Computed values

[PBEsol] CuSe (copper monoselenide) in P6_3/mmc, (10-10) slab, slab thickness = 13.4 Å: density of states within about 0.2 eV of the Fermi level = 0.665 states/eV per atom
[PBE] PdSe2 (palladium diselenide) in Pa-3, (001) slab, slab thickness = 6.3 Å: work function = 5.11 eV [observed: PdSe2 (puckered pentagonal layered, Pbca): work function 4.88 eV (film, 20 layers, Kelvin probe force microscopy)]
[MS2] C5Si7 in P3m1, H substituting for C (site 5 of 5), 20% H: density of states within about 0.4 eV of the Fermi level = 0.106 states/eV per atom
[LDA] Ta2AsP, (010) thin film, t_film ≈ 8 Å, surface ∥ parent {100}_tet, Sb replacing the outermost As: work function = 4.88 eV
[PET-OMAD-S (machine-learned potential)] Ag2PdSn in Pmmn, (100) slab, slab thickness = 7.0 Å: surface energy = 0.89 J/m2
[r2SCAN+D3(BJ)] MoSSe in P-6m2, V_S⁰, 24-atom host supercell, chemical potentials taken from the elemental phases: formation energy = 3.62 eV
[PBE] GdYSb2 in R-3m: lattice constant a = 4.411 Å, lattice constant c = 21.61 Å
[PET-OMAD-S+D3(BJ) (machine-learned potential)] CuPt-ordered GaAlAs2, (11-20) slab, slab thickness = 4.1 Å: surface energy = 0.86 J/m2